Calculated properties

| crystal | symmetry | method | result | experiment |
|---|---|---|---|---|
| potassium magnesium phosphide (KMgP) | P4/nmm, #129 | r2SCAN | density 2.10 g/cm³; energy above competing phases -167 meV/atom; cohesive energy 2.79 eV/atom | - |
| Ac2NbO4N | Pnma | DD-r²SCANH with spin-orbit coupling | theoretical band gap 4.26 eV | - |
| ScAlO3 | C2/m | HSE06 | theoretical least direct gap 6.37 eV | - |
| thallium lead indium sulfide (TlPb2InS4) | Cmmm, #65 | r2SCAN | electronic permittivity 11.54 | - |
| lead hafnium oxide (PbHfO3) | R3c, #161 | r2SCAN | density 10.11 g/cm³; cohesive energy 6.30 eV/atom | - |
| PtGeS | Pca2_1, #29 | r2SCAN | density 9.70 g/cm³; energy above competing phases -213 meV/atom; cohesive energy 4.85 eV/atom | - |
| barium cadmium telluride (Ba2CdTe) | Fm-3m, #225 | r²SCAN+rVV10, from the optical spectrum | plasma energy of the free electrons 3.68 eV | - |
| barium copper rhodium nitride (Ba2CuRhN2) | Pmmm, #47 | phonons alone in PBEsol, at 300 K | mean free path of electrons at 300 K 13.2 nm | - |
| Ba2ZnO2Te | P4/mmm | r2SCAN | net magnetic moment 0.00 μB per atom | - |
| niobium iridium tin antimonide (Nb2Ir2SnSb) | P-4m2, #115 | r2SCAN | largest atomic moment 0.39 μB; magnetisation 0.09 T; size of the spin polarisation at Fermi level 82 %; lead of parallel spins over the best other order 12 meV per magnetic atom | - |
| Pb3(CN2)S2 | Cmc2_1, #36 | r²SCAN+rVV10 | volume 21.3 Å³ per atom | - |
| Bi3Se4 | R-3m | r2SCAN | formation energy -0.33 eV per atom | formation enthalpy -204.5 kJ/mol (powder, 298 K, EMF of concentration cells) |